Calculated properties

Calculations on tetragonal Ti2NbCu12 (space group I4/m, No. 87) with r2SCAN+rVV10 yield an average DOS within approximately ±0.4 eV of the Fermi level of 0.541 states/eV per atom.
With DFT-r2SCAN, we obtain for tetragonal RuCu4Al2 (space group I4mm, No. 107) a unit-cell edge length a of 2.680 Å, a lattice constant c of 25.05 Å, a mass density of 7.550 g/cm^3, a mean nearest-neighbor separation of 2.544 Å and an average distance from Cu to its 12 nearest neighbors of 2.594 Å.
With DFT-PBEsol, we obtain for a substitutional Zn impurity at the Ag site in orthorhombic BaAg2 (space group Cmmm, No. 65) (substitution level 1/16) (remark: doubtful) an average DOS within approximately ±0.4 eV of the Fermi level of 0.447 states/eV per atom.
Calculations on tetragonal Cu2Al (space group I41/amd, No. 141) with DFT-r2SCAN yield a unit-cell edge length a of 3.651 Å, a lattice constant c of 22.27 Å, a mass density of 6.893 g/cm^3, a mean nearest-neighbor separation of 2.556 Å and a shortest interatomic contact of 2.544 Å.
With r2SCAN+SOC, we obtain for a (0001)-oriented hexagonal Ba3RhC3N3 surface (space group P63/m, No. 176) (5.7 Å thick film) (remark: doubtful: it includes the strain energy of another functional's geometry) a surface energy γ of 0.6 J/m².
With DFT-HSE06, we obtain for tetragonal EuFe2P2 (space group I4/mmm, No. 139) a theoretical Eg of 0.0 eV. In experiments on it, the band gap is 0 eV (metallic, no gap).
With DFT-r2SCAN, we obtain for a neutral vacant Ba site (next to 1 Ge and 3 Si) in rhombohedral ordered Ba2Si0.5Ge0.5 (space group R-3m, No. 166) (simulation box of 24 atoms) an average outward relaxation of the first-neighbor shell around the defect of 0.136 Å and a maximum atomic displacement in the host lattice of 0.319 Å.
With DFT-PBEsol, we obtain for a (010)-oriented orthorhombic GeO2 surface (space group Pna21, No. 33) (10.8 Å thick film) an E_vac − E_CBM of 5.7 eV.
Calculations on the (100) surface of Y2ZrP3 (space group I4/mmm) (3.9 Å film) with r2SCAN+SOC (remark: doubtful: it includes the strain energy of another functional's geometry) yield a surface energy γ of 1.4 J/m².
With DFT (LDA), we obtain for a (100)-oriented D1a TiCu4 surface (8.7 Å thick film) (remark: doubtful: it includes the strain energy of another functional's geometry) a surface energy γ of 2.5 J/m².
With AM05, we obtain for a substitutional Sb impurity at the Si site in cubic LiNi2Si (space group Fm-3m, No. 225) (substitution level 1/8) an average DOS within approximately ±0.4 eV of the Fermi level of 0.550 states/eV per atom.
With optB88-vdW, we obtain for monoclinic Hf8Ni4AsP3 (space group Cm, No. 8) (remark: doubtful: it includes the strain energy of another functional's geometry) a ΔEf of -0.9 eV per atom.